Simulation summary

1. CuPO₂ (space group I4̄2d, no. 122), cell parameters taken from CuBO₂: MACE-MPA-0 (machine-learned potential) (remark: without LO-TO splitting) ω_max(Γ) 717 cm⁻¹
2. RuPt (space group P4/mmm): HSE06 (remark: without LO-TO splitting) ω_max(Γ) 208 cm⁻¹
3. GaBrI2 (space group Cm): rVV10 (remark: without LO-TO splitting) ω_max(Γ) 273 cm⁻¹
4. Al₃CuNi₂ (space group P3̄m1, no. 164), cell parameters taken from Pd₂CuAl₃: MACE-MPA-0 (machine-learned potential) (remark: without LO-TO splitting) ω_max(Γ) 240 cm⁻¹
5. Al₃Cu₂Ni (space group Cmmm, no. 65): MACE-MPA-0 (machine-learned potential) (remark: without LO-TO splitting) ω_max(Γ) 311 cm⁻¹
6. PbCa₄O₅ (space group I4, no. 79), cell parameters taken from Sr₄PbO₅: PBEsol (remark: without LO-TO splitting) ω_max(Γ) 341 cm⁻¹
7. CuHg2InSe4 (space group Cm): vdW-DF3-opt1 (remark: without LO-TO splitting) ω_max(Γ) 199 cm⁻¹
8. WNb₂TiP₄ (space group Pmm2, no. 25): PBEsol (remark: without LO-TO splitting) ω_max(Γ) 425 cm⁻¹
9. InScOSe₂ (space group P4/nmm, no. 129): SevenNet-l3i5 (machine-learned potential) (remark: without LO-TO splitting) ω_max(Γ) 517 cm⁻¹
10. Rh₆MoSi (space group P4/mmm, no. 123): PET-OMAD-S (machine-learned potential) (remark: without LO-TO splitting) ω_max(Γ) 261 cm⁻¹
11. ordered Sr₀.₅Ca₀.₅O (space group P4/mmm, no. 123): r2SCAN (remark: without LO-TO splitting) ω_max(Γ) 387 cm⁻¹
12. scheelite-type WCaO₄, +1.5% [001]/[110] shear strain: r2SCAN (remark: without LO-TO splitting) ω_max(Γ) 925 cm⁻¹ [expt.: unstrained WCaO4 (I41/a): highest zone-centre phonon = 911 cm⁻¹ (room-temperature Raman scattering)]